DFT results

* Sr5CaTe6 (1 3 1) surface [C2/m], top layer Sr5CaTe6, then Sr5CaTe6, from the bulk band edges: r²SCAN+rVV10 ionization energy 4.7 eV
* Ag2GaAlSe4 (1 0 1) surface [I-4], top layer Se, then Ga, from the bulk band edges: r²SCAN+rVV10 ionization energy 5.9 eV
* ordered AlSb0.5As0.5 (1 0 1) surface [I-42d], top layer half a plane of Al, then As, from the bulk band edges: HSE06 ionization energy 5.2 eV
* BaYF5 (1 1 0) surface [C2/c], top layer F, then Ba, from the bulk band edges: HSE06 ionization energy 8.9 eV
* rubidium ozonide (RbO3) [P2_1/c], (0 0 1)-oriented surface, top layer O, then O and Rb, from the bulk band edges: HSE06 ionization energy 6.4 eV
* Sr3NF3 (2 1 0) surface [Pm-3m], top layer half a plane of SrF2, then Sr2NF, from the bulk band edges: r²SCAN ionization energy 2.4 eV
* Li4Ca2MgSi2N6 [C2/m], (11-1) surface, ending in Li over LiCaN, from the bulk band edges: r²SCAN ionization energy 3.8 eV
* BaGa2O(BO3)2 (10-14) surface [R32], top layer O, then Ga, O and O, from the bulk band edges: r²SCAN ionization energy 6.4 eV
* bismuth oxysulphide (Bi2O2S) [Pnnm], (0 1 0)-oriented surface, top layer half a plane of S, then Bi, from the bulk band edges: HSE06 ionization energy 6.0 eV
* Sr2Al6O11 (0 1 0) surface [Pnnm], top layer 2 Al, then O, from the bulk band edges: r²SCAN ionization energy 6.7 eV
* hafnium oxysulfide (HfOS) [P2_13], (1 1 1)-oriented surface, top layer 3 O, then Hf, from the bulk band edges: HSE06 ionization energy 6.9 eV
* AuI [P42/ncm], (101) surface, ending in half a plane of Au over I, from the bulk band edges: r²SCAN+rVV10 ionization energy 5.4 eV
* Ba3Lu4O9 (10-11) surface [R32], top layer 2 O, then Ba, from the bulk band edges: HSE06 ionization energy 5.6 eV
* B3 magnesium telluride (2 1 0) surface, top layer half a plane of Mg, then Te, from the bulk band edges: r²SCAN+rVV10 ionization energy 6.4 eV
* AgBiCr2O8 (1 1 2) surface [I-4], top layer O, then O, O and O, from the bulk band edges: HSE06 ionization energy 8.0 eV
* Bi4GeTe7 [P-3m1], (0001) surface, ending in Te over Bi, Te and Bi, from the bulk band edges: r²SCAN+rVV10 ionization energy 5.1 eV
* CaMoO3 [P21/c], (001) surface, ending in 2 O over Ca, from the bulk band edges: HSE06 ionization energy 4.7 eV
* Ge8Se7S [P-1], (001) surface, ending in 4 Ge over 4 Se, from the bulk band edges: r²SCAN+rVV10 ionization energy 4.9 eV
* ordered ZnTe0.75Se0.25 (1 0 0) surface [P-43m], top layer half a plane of Zn, then 2 Te, from the bulk band edges: r²SCAN+rVV10 ionization energy 5.2 eV
* BiSb3S6 (1 0 -1) surface [P2_1/m], top layer Sb, then S and S, from the bulk band edges: r²SCAN+rVV10 ionization energy 5.0 eV
* TiSn2O4 (1 1 1) surface [P4_2/mbc], top layer O, then O (out of SnO), Sn (out of SnO) and Sn, from the bulk band edges: r²SCAN ionization energy 5.0 eV
* orthorhombic beryllium silicon nitride (0 1 0) surface [Pna2_1], top layer BeSiN2, then BeSiN2, from the bulk band edges: r²SCAN ionization energy 7.0 eV
* β-SnSe [Cmcm], (111) surface, ending in SnSe over SnSe, from the bulk band edges: r²SCAN+rVV10 ionization energy 4.6 eV; vs experiment: SnSe (orthorhombic (GeS-type, Pnma)): ionisation energy 4.92 eV ((100) face, XPS secondary cut-off)
* Ca5As4P4 (1 1 0) surface [C2/m], top layer half a plane of Ca, then As, from the bulk band edges: r²SCAN ionization energy 3.5 eV
* NaNb6O15F [Amm2], (010) surface, ending in Nb2O3 over O, from the bulk band edges: HSE06 ionization energy 8.7 eV
* GdScO3 [P63/mmc], (11-20) surface, ending in GdScO3 over GdScO3, from the bulk band edges: HSE06 ionization energy 5.8 eV
* Ca4ZrTi3Si4O20 (1 1 -2) surface [P-1], top layer 4 O, then 4 O and Ca4ZrTi3Si4O4, from the bulk band edges: r²SCAN ionization energy 7.4 eV
* RbB5O6(OH)4·2H2O (0 1 0) surface [Aea2], top layer H, then H, from the bulk band edges: HSE06 ionization energy 7.8 eV
* BaAu2SiTe4 (0 0 1) surface [I222], top layer AuTe2, then BaSi, from the bulk band edges: r²SCAN+rVV10 ionization energy 4.7 eV
* Pb7SnTe8 (3 1 1) surface [Fm-3m], top layer half a plane of Pb, then half a plane of Te, PbSn (out of Pb3Sn) and 4 Te, from the bulk band edges: HSE06 ionization energy 4.2 eV
* alpha-hafnium nitride bromide (0 0 1) surface, top layer Br, then Hf, from the bulk band edges: HSE06 ionization energy 6.8 eV
* Cs3HgBr5 (0 1 0) surface [Pnma], top layer Cs, then Br, from the bulk band edges: r²SCAN+rVV10 ionization energy 5.0 eV